First-principles data

C15 Mo2Hf
functional: revTPSS
net magnetic moment: 0.00 μB per atom

monoclinic WNiO4
functional: r2SCAN+D3
lattice constant a: 4.568 Å
lattice constant b: 5.645 Å
lattice constant c: 4.891 Å
cell angle β: 89.77 degrees
experiment: a = 4.6, b = 5.666, c = 4.912 Å (powder X-ray diffraction, on the paper's own axes)

chalcopyrite GaCuS2
functional: BLYP
volume: 20.4 Å³ per atom
experiment: volume 18.75 Å³/atom (diffraction)

Fe3Si [Fm-3m]
functional: PBE+D3
isotropic shear modulus: 110 GPa
isotropic Young's modulus: 282 GPa
isotropic Poisson's ratio: 0.287
elastic constant C11: 302 GPa
elastic constant C12: 180 GPa
elastic constant C13: 180 GPa
experiment: shear modulus 88 GPa (experimental value quoted from Rausch and Kayser), Young's modulus 228 GPa (experimental value quoted from Rausch and Kayser), C11 232 GPa (single crystal, 293 K, ultrasonic), C12 156 GPa (single crystal, 293 K, ultrasonic)

InNaSe2 [R-3m], at the r²SCAN equilibrium geometry
functional: r2SCAN with spin-orbit coupling
theoretical band gap: 1.45 eV

hambergite (Be2BO4H)
functional: HSE06
lattice constant a: 4.420 Å
lattice constant b: 9.833 Å
lattice constant c: 12.186 Å
experiment: a = 4.436, b = 9.654, c = 12.347 Å (diffraction, on the paper's own axes)

huntite-type GdFe3B4O12
functional: optB86b-vdW
lattice constant a: 9.606 Å
lattice constant c: 7.578 Å
experiment: a = 9.52, c = 7.544 Å (trigonal huntite type, single crystal, 293 K, hexagonal setting, single-crystal X-ray diffraction)

Cr5TlSe8 [C2/m]
functional: r2SCAN+rVV10, corrected for spin-orbit coupling
formation energy: -0.81 eV per atom

CaTe2O5 [P21/c]
functional: r2SCAN0
lattice constant a: 9.426 Å
lattice constant b: 5.718 Å
lattice constant c: 11.021 Å
cell angle β: 114.68 degrees

δ′-LiAl3 [Pm-3m]
functional: r2SCAN+D3
lattice constant a: 3.972 Å
experiment: a = 4.01 Å (δ' (L12))

SnZnCu2Se4 [I-42m]
functional: MS2
remark: without LO-TO splitting
highest zone-center phonon frequency: 224 cm⁻¹
experiment: SnZnCu2Se4 (I-4): highest zone-centre phonon 236 cm⁻¹ (powder, Raman)

chalcopyrite FeCuS2
functional: r2SCAN
cohesive energy: 4.15 eV per atom